According to DFT (LDA), MnTi₂Se₃S₃ in Cm has a net magnetization of 0.32 Bohr magnetons per atom.
According to DFT-HSE06, SnZnEr in P6₃/mmc has a density of states N(E) averaged over approximately EF ± 0.2 eV of 0.390 states/eV per atom, a near-EF spin polarization of -7.65 % and a highest spin magnetic moment among all atomic sites of 3.035 μB.
According to DFT-r2SCAN, Sn₂Cu₅Ag in Pmm2 has an a of 4.331 Å, a unit-cell edge length b of 5.777 Å, a unit-cell edge length c of 4.777 Å, a density of 9.211 g cm⁻³ and a mean nearest-neighbour distance of 2.648 Å.
Experiment gives CdS (P63mc) a band gap of 2.4 eV (bulk). According to DFT-PBEsol, wurtzite CdS in P63mc has a theoretical direct band gap of 1.086 eV.
At the rMS-RPBEl level, Pd₄TiSc₃ in I4/mmm ((001)-plane biaxial strain: -2%) shows a density of states N(E) averaged over approximately EF ± 0.2 eV of 0.845 states/eV per atom.
At the MGGAC level, Ga₃AuZr₂ in R3̄m ((112̄0)-plane biaxial strain: -1.2%) shows a density of states N(E) averaged over approximately EF ± 0.2 eV of 0.472 states/eV per atom.
At the DFT (LDA) level, CuPdAsO in P4/nmm ((001) in-plane biaxial strain of +1.5%, no out-of-plane cell relaxation) shows a density of states N(E) averaged over approximately EF ± 0.2 eV of 0.529 states/eV per atom.
At the DFT-r2SCAN level, Ni₆CoSb in P4/mmm shows an atomic volume of 11.6 Å³ per atom.
At the DFT-HSE06 level, Cr₃V₃Sb₂ in R32 (at 5 GPa) shows a theoretical bandgap energy of 0.00 eV.
At the optB88-vdW level, SnIn₄Cu₃ in P4mm shows an atomic volume of 20.9 Å³ per atom.
According to SCAN, Cu₂NiTi in F4̄3m (remark: doubtful: it includes the strain energy of another functional's geometry) has a relative energy vs. the P4/nmm polymorph of 34.90 meV atom⁻¹.
At the MACE-MPA-0+D3(BJ) (machine-learned potential) level, CuAlS₂ in R3̄m shows a ΔHf of -0.79 eV/atom.
When Ba2GdNbO6 (I4/m) is measured, the volume is 15.33 Å³/atom (diffraction). At the DFT-r2SCAN level, barium gadolinium niobate (Ba₂GdNbO₆) in Fm3̄m shows an atomic volume of 15.5 Å³ per atom.
According to rev-vdW-DF2, Pt₃MoS₈ in C2/m has an atomic volume of 18.5 Å³ per atom.
According to r²SCAN-L, MoGa in R-3m has a density of states N(E) averaged over approximately EF ± 0.2 eV of 0.636 states/eV per atom, an average Fermi velocity of 5.634 10⁵ m/s and a relative energy vs. the I41/amd polymorph of -49.55 meV atom⁻¹.
At the AM05 level, AgCl3 in R-3m shows an atomic volume of 26.3 Å³ per atom.
At the rev-vdW-DF2 level, Hf₃S₅Te in P31m shows an elastic stiffness constant C13 of 7.08 GPa, an elastic stiffness constant C33 of 31.87 GPa, an elastic stiffness constant C44 of 9.39 GPa and a polycrystalline Poisson's ratio ν (Hill average) of 0.211.
According to MACE-MPA-0 (machine-learned potential), CoRu₄Hf₅ in P4/mmm has a bulk modulus B of 182 GPa.
At the DFT-PBEsol level, Pb₃Te₄ in C2/m shows a min. optical phonon freq. at Γ (imag. as negative) of 26.54 1/cm.
At the DFT-r2SCAN level, Cu₃Ir in C2/m ((001) in-plane biaxial strain of +2%, no out-of-plane cell relaxation) shows a density of states N(E) averaged over approximately EF ± 0.2 eV of 0.673 states/eV per atom, an average Fermi velocity of 3.793 10⁵ m/s and a half-trace of the in-plane stress tensor (compression negative) of 8.255 GPa.
At the DFT-HSE06 level, CoAuNa₂O₄ in Pm (at 4 GPa) shows a net magnetization of 0.00 Bohr magnetons per atom.
According to DFT-HSE06, CaLaGaGe in Amm2 has a bulk modulus B of 54 GPa.
At the r²SCAN+rVV10 level, Ag₂CaS₂ in P3̄m1 (at 20 GPa) shows an electron effective mass of 0.24 mₑ.
According to DFT-r2SCAN, SbAlPAs in Pmm2 has a density of states N(E) averaged over approximately EF ± 0.2 eV of 0.223 states/eV per atom.